First-principles data

[rigid-ion Morse (force field)] titanium orthosilicate [Cmmm, orthorhombic]: frequency of the lowest Γ-point optical mode (negative values denote imaginary frequencies) = 39.08 cm^-1
[DFT (r2SCAN)] Al₂Ge₄O₁₁ [P-1, triclinic], +1% strain applied along the [010] axis: calculated band gap = 2.98 eV
[DFT-PBE] Cu2ZnPbS4 [I-4]: frequency of the lowest Γ-point optical mode (negative values denote imaginary frequencies) = 71.46 cm^-1
[DFT (r2SCAN)] rubidium auride [Pm-3m, cubic], with the lattice vectors of CsAu: bulk modulus B_0 = 8 GPa
[DFT-PBEsol] M'-lutetium tantalate: shortest center-to-vertex distance in the Lu coordination polyhedron = 2.239 angstrom, longest Lu–X distance (X = first-shell neighbor) = 2.494 angstrom
[DFT-PBEsol] BeHgZn2Te4 [C2], +2.4% biaxial strain in the (001) plane: lattice parameter a = 8.754 angstrom, lattice constant b = 25.02 angstrom, c-axis lattice parameter = 6.066 angstrom, D_calc = 6.137 g/cm³, mean nearest-neighbour (NN) spacing = 2.613 angstrom, shortest center-to-vertex distance in the Hg coordination polyhedron = 2.799 angstrom
[optB88-vdW] SrCu₂As₂ [P-3m1, trigonal], biaxially strained by +2.4% in the (0001) plane, cell otherwise fixed: calculated band gap = 0.00 eV [lab value: unstrained SrCu2As2 (I4/mmm): band gap = 0 eV (a metal, no gap)]
[DFT (LDA)] ordered W₀.₅Mo₀.₅SSe [P3m1, trigonal], +1% strain applied along the [11-20] axis: directionally averaged hole effective mass (harmonic mean) = 0.739 m0, energy relative to the unstrained structure = 1.194 meV atom⁻¹, stress along the uniaxial loading direction (positive for tension) = 2.051 GPa
[Stillinger-Weber (force field)] ordered ZnS₀.₂₅Se₀.₃₇₅Te₀.₃₇₅ [Pm, monoclinic], biaxially strained by -4.5% in the (001) plane, cell otherwise fixed: energy relative to the unstrained structure = 79.84 meV atom⁻¹, average in-plane stress (σ_xx + σ_yy)/2 (tensile > 0) = -13.31 GPa
[MACE-MPA-0 (machine-learned potential)] Na3SeS2 [P4/mmm]: c11 = 20.61 GPa, c12 = 58.52 GPa, c13 = 7.51 GPa, c33 = 88.30 GPa, c44 = 12.07 GPa
[DFT (r2SCAN)] ordered Hf₀.₂₅Zr₀.₇₅O₂ [C222, orthorhombic], biaxially strained by +3% in the (100) plane, cell otherwise fixed (remark: doubtful): directionally averaged hole effective mass (harmonic mean) = 1.269 m0
[SevenNet-0 (machine-learned potential)] Ir2PtNiSi4 [Pm]: bulk modulus B_0 = 154 GPa